Calculated properties

Within r2SCANh, tetragonal lithium metaborate (LiBO₂) in I-42d, tetragonal is found to have a calculated Eg (direct) of 9.17 eV, a density ρ of 2.92 g/cm^3 and a formation energy ΔEcp relative to the most competing phases of -29 meV atom⁻¹. In experiments on LiBO2 (P21/c), the optical gap is 7.56 eV (vacuum-UV transmission cutoff). In experiments on LiBO2 (phase not stated), the density is 2.18 g/cm³ (298 K, monoclinic). Within r2SCAN+rVV10, orthorhombic RbCa₂InI₆ in Pmn2₁, orthorhombic is found to have a density ρ of 4.26 g/cm^3, a formation energy ΔEcp relative to the most competing phases of 25 meV atom⁻¹ and a cohesive energy (E_coh) of 3.21 eV per atom.